How well do first-principles methods describe Li2NiO2 (Immm)?

Volume. Calculations give 9.23 Å³/atom with r2SCAN+U, 9.14 Å³/atom with r2SCANh, 9.447 Å³/atom with rev-vdW-DF2, 9.11 Å³/atom with r2SCAN+rVV10, 9.2 Å³/atom with DFT-r2SCAN, 9.156 Å³/atom with DFT-PBEsol and 9.766 Å³/atom with PET-OMat-S (machine-learned potential). In the lab it is 9.39 Å³/atom (diffraction).